crystal; space group; case; method; remark; result; observed
ilmenite-type NaNbO3; R-3; +1% biaxial strain in the (0001) plane; DFT-r2SCAN; -; volume 13.0 Å³/atom; unstrained NaNbO3 (R-3): volume = 12.83 Å³/atom (diffraction)
orthorhombic ZnCuSb2; Amm2; -; PET-OMat-S (machine-learned potential); -; "shear modulus (Hill average) 21.09 GPa; Young's modulus (Hill average) 55.06 GPa; Poisson's ratio (Hill average) 0.305; longitudinal speed of sound in a polycrystal 3.329 km/s; transverse speed of sound in a polycrystal 1.762 km/s; elastic Debye temperature 206.9 K"; -
rhombohedral MoN; R3m; at the lattice parameters of TiN; DFT-r2SCAN; -; "mean distance to the nearest neighbour 2.114 Å; mean distance from the Mo site to its 6 nearest neighbours 2.127 Å"; -
tetragonal LuTaO4; I-4m2; -; MACE-MPA-0 (machine-learned potential); doubtful: the cell is unstable against strain in DFT; "shear modulus (Hill average) 48.63 GPa; Young's modulus (Hill average) 133.2 GPa; elastic constant C11 327.1 GPa; elastic constant C12 96.85 GPa; elastic constant C13 124.4 GPa; elastic constant C33 207.2 GPa"; -
monoclinic SrGeTa2O8; C2/m; -; DSH; -; calculated band gap 7.70 eV; -
monoclinic Mg2ZnI6; C2/m; at the lattice parameters of Mg2CdI6; HSE06+D3; -; calculated band gap 3.44 eV; -
orthorhombic ordered Cs0.25K0.25Rb0.5BrF; Amm2; -; DFT-PBEsol; -; volume 26.7 Å³/atom; -
trigonal Li2ScO2F; P-3m1; -; DFT-PBEsol; without LO-TO splitting; highest zone-center phonon 606 cm-1; -
Ti2PdTe3Se3; R3; on the lattice of PdPt2Te3Se3; r²SCAN+rVV10; -; lowest optical phonon at the zone centre (negative if imaginary) 67.76 cm⁻¹; -
Heusler NbCo2Sn; -; -; MS2; -; magnetic moment 0.75 μB/atom; saturation moment per atom = 0.172 μB
rhombohedral KNbO3; -; -; DD-RSH-CAM; -; calculated band gap 4.68 eV; -
triclinic TaNbW2BC; P1; -; DFT-r2SCAN; -; "density of states within about 0.4 eV of the Fermi level 0.361 states/eV per atom; highest zone-centre vibration of the computed cell 742.3 cm⁻¹; energy of mixing from TaNbW2C2 and TaNbW2B2 in the Pm structure -17.70 meV/atom"; -
orthorhombic CaO2; Pna21; (001) in-plane biaxial strain of -3%, no out-of-plane cell relaxation; DFT-r2SCAN; -; static dielectric constant 8.1; -
tetragonal LaLuZrGa2; I-4m2; external pressure of 8 GPa; DFT-r2SCAN; -; "lattice constant a 4.314 Å; lattice constant c 12.15 Å; density 8.000 g/cm³; mean distance to the nearest neighbour 2.755 Å; shortest distance from Lu to its first shell of neighbours 2.826 Å; longest distance from Lu to its first shell of neighbours 3.050 Å"; -
cubic CoPdSi; F-43m; at the lattice parameters of IrPdSi; DFT (LDA); -; "density of states within about 0.2 eV of the Fermi level 0.751 states/eV per atom; mean Fermi velocity 3.706 10⁵ m/s; largest spin moment on one atom 0.000 μB"; -
cubic LiHfRhGe; F-43m; -; DFT-PBEsol; -; "Poisson's ratio (Hill average) 0.297; longitudinal speed of sound in a polycrystal 4.924 km/s; transverse speed of sound in a polycrystal 2.644 km/s; elastic Debye temperature 359.2 K"; -
rhombohedral ordered In1.5Al0.5O3; R-3; -; MACE-MPA-0 (machine-learned potential); -; formation energy -2.07 eV/atom; -
orthorhombic Fr2Cs2CuBr3; Cmmm; -; DFT-r2SCAN; -; "mean electronic relative permittivity 2.916; long-wavelength refractive index (mean over directions) 1.708"; -
trigonal ZnCd2S3; P-3m1; -; DFT-HSE06; -; calculated smallest direct gap 1.690 eV; -
triclinic MgTlAlSeTe3; P1; -; DFT-r2SCAN; -; lowest optical phonon at the zone centre (negative if imaginary) 49.93 cm⁻¹; -
Ba3SrTa2O9; P-3m1; -2% biaxial strain in the (0001) plane; DFT-r2SCAN; -; "lattice constant a 5.842 Å; lattice constant c 7.766 Å; density 7.273 g/cm³; mean distance to the nearest neighbour 2.170 Å; shortest distance from Ba to its first shell of neighbours 2.879 Å; longest distance from Ba to its first shell of neighbours 2.923 Å"; unstrained Ba3SrTa2O9 (P-3m1): a = 5.95, c = 7.47 Å (powder)
Cu2CdGeS2Te2; Fmm2; -; DFT-PBEsol; -; bulk modulus 63 GPa; -
tetragonal HfIrGa5; P4/mmm; -; DFT-r2SCAN; -; resistivity at 300 K 30.3 μΩ cm; -
orthorhombic ordered Ta1.5Nb0.5Au3; Amm2; -; TASK; -; density of states within about 0.4 eV of the Fermi level 0.569 states/eV per atom; -
InGa2S2Se; Cm; -; rVV10; -; volume 25.5 Å³/atom; -
SrGeTe2; R-3m; on the lattice of CaGeTe2; DFT-r2SCAN; -; "mean distance to the nearest neighbour 3.051 Å; mean distance from the Sr site to its 6 nearest neighbours 3.232 Å"; -
Rh3Al5; P-6m2; -; PET-OMat-S (machine-learned potential); -; "elastic constant C44 8.95 GPa; Poisson's ratio (Hill average) 0.402; longitudinal speed of sound in a polycrystal 5.054 km/s; transverse speed of sound in a polycrystal 2.045 km/s; elastic Debye temperature 280.3 K"; -
Sr4NiPtCu2P4; Imm2; -; r²SCAN+SOC; doubtful; density of states within about 0.4 eV of the Fermi level 0.308 states/eV per atom; -
tetragonal ordered PbSe0.25Te0.75; P4/mmm; -; DFT-r2SCAN; without LO-TO splitting; highest zone-center phonon 114 cm-1; -
monoclinic La3Y2Ta2O12; Cm; -; HISS+SOC; doubtful: it includes the strain energy of another functional's geometry; energy of mixing from La5Ta2O12 and Y5Ta2O12 in the C2/m structure 27.88 meV/atom; -
monoclinic SbGa3Se4S2; Cm; -; vdW-DF-C09; doubtful: it includes the strain energy of another functional's geometry; formation energy -0.50 eV/atom; -
cubic MgHfAg2; Fm-3m; -; DFT-PBEsol; -; volume 18.1 Å³/atom; -